Simulation summary

Formula & Space group & System & Functional & Remark & Result & lab value \\
\hline
KBaAu2Al2 & Cm & - & GGA-PBE & - & atomic volume 27 Å3/atom & - \\
monoclinic PtNi$_{7}$Si$_{8}$ & Cm, monoclinic & under 5 GPa pressure & MACE-MPA-0 (machine-learned potential) & - & atomic volume 12 Å3/atom & - \\
trigonal PbSi$_{5}$C$_{6}$ & P3m1, trigonal & - & PET-OMat-S (machine-learned potential) & - & atomic volume 12 Å3/atom & - \\
tetragonal Ga$_{2}$SbBi & P4mm, tetragonal & - & PBE+D3(BJ) & doubtful & N(E) within ~0.2 eV of E$_{F}$ 0.260 states/eV per atom & - \\
In3Ga2AlSb6 & C222 & - & r²SCAN & - & incompressibility 48 GPa & - \\
tetragonal YOCl & P4/nmm & - & GGA-PBEsol & - & atomic volume 16 Å3/atom & volume 16.75 Å³/atom (diffraction) \\
trigonal Sn$_{2}$HfS$_{6}$ & P$\bar{3}$m1, trigonal & - & PBE+D3(BJ) & - & D$_{calc}$ 5.056 g/cc; mean nearest-neighbour (NN) spacing 2.565 Å; unit cell dimension a 3.643 Å; c-axis lattice parameter 17.38 Å; average Hf-site bond length (6 nearest neighbors) 2.546 Å & - \\
MnP-type nickel monosilicide & Pnma, orthorhombic & (010) in-plane biaxial strain of -0.8% & LDA & - & atomic volume 11 Å3/atom & unstrained NiSi (Pnma): volume 12.15 Å³/atom (diffraction) \\
tetragonal MgGeSi$_{2}$N$_{4}$ & I$\bar{4}$, tetragonal & - & LDA & doubtful: it includes the strain energy of another functional's geometry & formation energy per atom -0.9 eV per atom & - \\
monoclinic ordered Ge$_{0.5}$Si$_{4.5}$C$_{2}$ & Cm, monoclinic & (100) in-plane biaxial strain of +0.5% & PET-MAD-S 1.6 (machine-learned potential) & - & atomic volume 14 Å3/atom & - \\
Pt3PdSi4 & Pmc21 & -1% uniaxial strain along [100] & GGA-PBEsol & - & atomic volume 15 Å3/atom & - \\
tetragonal BaMnCu$_{2}$ & P4/mmm, tetragonal & - & GGA-PBEsol & - & formation energy per atom 0.4 eV per atom & - \\
Pb2ZrSnO6 & R3m & - & LDA & - & unit cell dimension a 5.775 Å; c-axis lattice parameter 14.35 Å; D$_{calc}$ 8.656 g/cc; mean nearest-neighbour (NN) spacing 2.104 Å; longest Pb bond length in the first coordination shell 2.465 Å & - \\
Ag & Fm-3m & - & PET-OMat-S (machine-learned potential) & - & modulus of rigidity (Hill average) 21.85 GPa; VRH Young's modulus 60.52 GPa; second-order elastic constant C$_{11}$ 102.4 GPa; second-order elastic constant C$_{12}$ 79.88 GPa; second-order elastic constant C$_{44}$ 33.95 GPa; Poisson's ratio (Voigt–Reuss–Hill average) 0.385 & shear modulus 30 GPa (polycrystal, annealed, commercial purity), Young's modulus 75.8 GPa (fcc, average), C11 124 GPa (A1, single crystal, 298 K, adiabatic), C12 93.7 GPa (single crystal, 300 K, adiabatic), C44 46.1 GPa (single crystal), Poisson's ratio 0.36 (polycrystal, 298 K) \\
WMoS$_{3}$Se & - & 2D form, uniaxial strain ε$_{yy}$ = +1.6%, y in-plane and ⊥ shortest lattice vector & r²SCAN & - & unit cell dimension a 3.207 Å; unit cell dimension b 5.657 Å; mean nearest-neighbour (NN) spacing 2.429 Å; z$_{max}$ − z$_{min}$ of the atomic positions 3.249 Å; distance from molybdenum to the closest atom in its first coordination shell 2.406 Å; longest Mo bond length in the first coordination shell 2.550 Å & - \\
trigonal ZnSiN$_{2}$ (zinc silicon nitride) & P3m1, trigonal & +2.4% (0001) biaxial strain, out-of-plane dimension fixed & GGA-PBE & without LO-TO splitting & top zone-centre optical mode 950 cm⁻¹ & - \\
rhombohedral ordered CoGe$_{0.125}$Si$_{0.875}$ & R3, rhombohedral & under +5.4% shear between [0001] and [1$\bar{1}$00] & GGA-PBEsol & - & strain energy 11.64 meV atom⁻¹; shear stress τ 6.410 GPa & - \\
ordered Ge$_{0.25}$Sn$_{0.75}$O & - & 2D form & r2SCAN+D3(BJ) & doubtful & ionization potential (IP) 5.5 eV & - \\
HfSe2 & - & sheet & HSE & - & calculated band gap 1.3 eV & - \\
orthorhombic ordered In$_{0.8}$Ga$_{0.2}$P & Imm2, orthorhombic & -3.6% axial strain along [001] at fixed cross-section & r²SCAN & - & mean nearest-neighbour (NN) spacing 2.450 Å; distance from phosphorus to the closest atom in its first coordination shell 2.341 Å; longest P bond length in the first coordination shell 2.528 Å & - \\
trigonal Hg$_{2}$Sb$_{2}$Te$_{5}$ & P$\bar{3}$m1, trigonal & P$\bar{3}$m1 ordering, 43% unlike pairs & LDA & doubtful: it includes the strain energy of another functional's geometry & energy relative to the P$\bar{3}$m1 ordering with 29% unlike pairs 21.43 meV atom⁻¹ & - \\
rhombohedral V$_{4}$MoN$_{5}$ & R$\bar{3}$m, rhombohedral & - & MACE-MPA-0 (machine-learned potential) & - & formation energy per atom -0.9 eV per atom & - \\
trigonal In$_{3}$GaTe$_{2}$S$_{2}$ & P3m1, trigonal & (0001) in-plane biaxial strain of +0.75% & optB88-vdW & - & calculated band gap 0.2 eV & - \\
rhombohedral Co$_{2}$NF & R3m, rhombohedral & - & rev-vdW-DF2 & - & calculated band gap 0.0 eV & - \\